First-principles data

AgNO3 (R-3c); DFT-PBE; volume per atom: 13.9 A^3/atom; vs lab value: AgNO3 (Pbca): volume 12.97 Å³/atom (diffraction)
CaF2-type cobalt disilicide, under an applied pressure of 5 GPa; GFN1-xTB (tight binding); volume per atom: 13.3 A^3/atom; vs lab value: CoSi2 (Fm-3m) at ambient pressure: volume 12.87 Å³/atom (diffraction)
tantala (Pmm2, #25), ε_biax = +3% in the (100) plane; PET-OMAD-S+D3(BJ) (machine-learned potential); volume per atom: 12.9 A^3/atom; vs lab value: unstrained Ta2O5 (Pmmm): volume 12.73 Å³/atom (diffraction)
SnSi₂Ge₃ (P3m1, #156), under an applied pressure of 2 GPa; GFN1-xTB (tight binding); volume per atom: 23.9 A^3/atom